spinel Li$_2$MgMn$_3$O$_8$
functional: r²SCAN+U
magnetic moment on the manganese atom: 2.63 μB
experiment: ordered moment = 3 μB (cation-ordered cubic spinel, powder, for Mn, 1.8 K, SQUID magnetisation isotherm up to 7 T)

KNpO$_3$ in Pnma
functional: r²SCAN+U
magnetic moment on the neptunium atom: 1.75 μB

Ba$_2$CuLa$_4$O$_{10}$Pt in Cmmm
functional: r²SCAN+U
magnetic moment on the copper atom: 0.63 μB

Fe$_4$P$_2$Ti in P4$_2$/mnm
functional: DFT (r2SCAN)
magnetic moment on the titanium atom: -0.12 μB
magnetic moment on the iron atom: 2.39 μB
magnetic moment on the phosphorus atom: -0.04 μB